DFT results

Q: What does r2SCAN meta-GGA give for tetragonal Ba4PbTi5O15 (P4/mmm)?
A: The lattice constant a is 3.987 Å, the lattice constant c is 19.92 Å, the density is 6.480 g/cm³, the mean distance to the nearest neighbour is 2.153 Å, the shortest distance from Ti to its first shell of neighbours is 1.948 Å and the longest distance from Ti to its first shell of neighbours is 2.006 Å.

Task: estimate the DFT (PBE) result for Zn3O2S (Imm2).
Answer: lattice constant a 3.473 Å, lattice constant b 10.42 Å, lattice constant c 4.822 Å, density 4.952 g/cm³, mean distance to the nearest neighbour 2.059 Å and shortest distance from Zn to its first shell of neighbours 2.008 Å

Q: What does DFT (PBE) give for cubic Ba2ZrTiO6 (Fm-3m)?
A: The lattice constant a is 8.261 Å, the density is 6.006 g/cm³ and the mean distance to the nearest neighbour is 2.202 Å.

Task: estimate the DFT (PBEsol) result for SiGe (Pmma).
Answer: lattice constant a 3.926 Å, lattice constant b 3.935 Å, lattice constant c 5.552 Å, density 3.900 g/cm³, mean distance to the nearest neighbour 2.388 Å and shortest distance from Si to its first shell of neighbours 2.369 Å

Q: What does DFT (PBEsol) give for PbTi2SnO6 (P4/mmm)?
A: The lattice constant a is 3.910 Å, the lattice constant c is 7.818 Å, the density is 7.193 g/cm³ and the mean distance to the nearest neighbour is 2.113 Å.

Task: estimate the DFT (PBE) result for rhombohedral HgZnSeTe (R3m) (-1% axial strain in the [0001] direction).
Answer: lattice constant a 4.416 Å, lattice constant c 21.25 Å, density 6.561 g/cm³, mean distance to the nearest neighbour 2.583 Å, shortest distance from Hg to its first shell of neighbours 2.717 Å and longest distance from Hg to its first shell of neighbours 2.835 Å

Q: What does DFT (PBE) give for half-Heusler LaPtBi (F-43m)?
A: The lattice constant a is 6.968 Å, the density is 10.66 g/cm³ and the mean distance to the nearest neighbour is 3.017 Å.
In experiments on LaPtBi (F-43m), a = 6.867 Å.

Q: What does DFT (PBEsol) give for monoclinic PdNiGe2 (P21/m) (ε_biax = -1.5% in the (010) plane)?
A: The lattice constant a is 5.438 Å, the lattice constant b is 3.582 Å, the lattice constant c is 5.898 Å, the density is 8.973 g/cm³, the mean distance to the nearest neighbour is 2.380 Å and the shortest distance from Ge to its first shell of neighbours is 2.318 Å.

Q: What does PBE+D3(BJ) give for rhombohedral BiSbSe2Te (R3m)?
A: The lattice constant a is 4.168 Å, the lattice constant c is 28.79 Å, the density is 7.085 g/cm³ and the mean distance to the nearest neighbour is 2.907 Å.
Experiment gives it a = 4.16, c = 29.41 Å (powder XRD of crushed crystals).

Q: What does DFT (PBEsol) give for bromellite (BeO) (-1.6% axial strain in the [0001] direction)?
A: The lattice constant a is 2.703 Å, the lattice constant c is 4.308 Å, the density is 3.047 g/cm³, the mean distance to the nearest neighbour is 1.637 Å, the shortest distance from O to its first shell of neighbours is 1.637 Å and the longest distance from O to its first shell of neighbours is 1.644 Å.
In the lab, unstrained BeO (P63mc) shows a density of 2.9 g/cm³ (ceramic, 99.5% BeO). In the lab, unstrained BeO (hexagonal, P63mc) shows a = 2.69, c = 4.37 Å.

Q: What does DFT-LDA give for Zr6NiTe2 (P-62m)?
A: The lattice constant a is 7.590 Å, the lattice constant c is 3.637 Å, the density is 7.882 g/cm³ and the mean distance to the nearest neighbour is 2.772 Å.

Q: What does r2SCAN meta-GGA give for LaZr3Si4 (Pm) (-1.5% biaxial strain in the (001) plane)?
A: The lattice constant a is 5.429 Å, the lattice constant b is 3.760 Å, the lattice constant c is 7.569 Å, the density is 5.644 g/cm³, the mean distance to the nearest neighbour is 2.616 Å and the shortest distance from Si to its first shell of neighbours is 2.435 Å.

Task: estimate the PBE+D3(BJ) result for monoclinic In2TeSe (Cm) (ε_biax = -2.4% in the (001) plane).
Answer: lattice constant a 21.16 Å, lattice constant b 4.084 Å, lattice constant c 9.002 Å, density 5.767 g/cm³, mean distance to the nearest neighbour 2.709 Å and shortest distance from In to its first shell of neighbours 2.651 Å

Q: What does DFT-LDA give for hexagonal DyY (P-6m2)?
A: The lattice constant a is 3.479 Å, the lattice constant c is 5.501 Å, the density is 7.242 g/cm³, the mean distance to the nearest neighbour is 3.406 Å, the shortest distance from Dy to its first shell of neighbours is 3.406 Å and the longest distance from Dy to its first shell of neighbours is 3.479 Å.

Q: What does r2SCAN meta-GGA give for trigonal Cd4Zn2SSe5 (P3m1) (ε_biax = -1% in the (0001) plane)?
A: The lattice constant a is 4.143 Å, the lattice constant c is 20.91 Å, the density is 5.382 g/cm³, the mean distance to the nearest neighbour is 2.522 Å, the shortest distance from Zn to its first shell of neighbours is 2.446 Å and the longest distance from Zn to its first shell of neighbours is 2.508 Å.

Q: What does DFT (PBEsol) give for orthorhombic K2CoTiO4 (Pmm2)?
A: The lattice constant a is 2.948 Å, the lattice constant b is 4.543 Å, the lattice constant c is 7.086 Å, the density is 4.356 g/cm³, the mean distance to the nearest neighbour is 2.066 Å and the shortest distance from K to its first shell of neighbours is 2.427 Å.

Task: estimate the DFT (PBE) result for monoclinic Pb2HfGeN4 (Cm) (+3% axial strain in the [100] direction).
Answer: lattice constant a 10.06 Å, lattice constant b 5.969 Å, lattice constant c 5.452 Å, density 8.779 g/cm³, mean distance to the nearest neighbour 2.037 Å and shortest distance from Hf to its first shell of neighbours 2.031 Å

Task: estimate the DFT (PBE) result for orthorhombic PtNiAl2 (Pmn21) (-1.5% axial strain in the [010] direction).
Answer: lattice constant a 4.159 Å, lattice constant b 5.140 Å, lattice constant c 5.224 Å, density 9.151 g/cm³, mean distance to the nearest neighbour 2.513 Å and shortest distance from Al to its first shell of neighbours 2.480 Å

Q: What does PBE+D3(BJ) give for HfSnS4 (P-3m1)?
A: The lattice constant a is 3.636 Å, the lattice constant c is 11.59 Å, the density is 5.321 g/cm³, the mean distance to the nearest neighbour is 2.561 Å, the shortest distance from S to its first shell of neighbours is 2.548 Å and the longest distance from S to its first shell of neighbours is 2.574 Å.

Q: What does PBE+U give for monoclinic Zn2Cr3SbO8 (C2/m)?
A: The lattice constant a is 10.51 Å, the lattice constant b is 6.100 Å, the lattice constant c is 6.262 Å and the β of the conventional cell is 124.0 °.

Q: What does DFT (PBEsol) give for rhombohedral PbSi7C8 (R3m) (ε_biax = +1% in the (0001) plane)?
A: The lattice constant a is 3.182 Å, the lattice constant c is 62.22 Å, the density is 4.564 g/cm³, the mean distance to the nearest neighbour is 1.898 Å, the shortest distance from Pb to its first shell of neighbours is 2.118 Å and the longest distance from Pb to its first shell of neighbours is 2.286 Å.

Q: What does DFT (PBE) give for C15 ZrZn2?
A: The lattice constant a is 7.399 Å, the density is 7.279 g/cm³ and the mean distance to the nearest neighbour is 2.767 Å.
When ZrZn2 (Fd-3m) is measured, a = 7.396 Å (cubic, X-ray diffraction) and the density is 7.16 g/cm³ (cubic).

Q: What does DFT (PBEsol) give for monoclinic InGaAlN3 (Cm) (ε_biax = -1.5% in the (001) plane)?
A: The lattice constant a is 11.93 Å, the lattice constant b is 3.215 Å, the lattice constant c is 7.877 Å, the density is 5.772 g/cm³, the mean distance to the nearest neighbour is 1.933 Å and the shortest distance from N to its first shell of neighbours is 1.858 Å.

Q: What does PBE+U give for orthorhombic LiNdNi6O8 (Pmm2)?
A: The lattice constant a is 5.664 Å, the lattice constant b is 5.671 Å and the lattice constant c is 5.688 Å.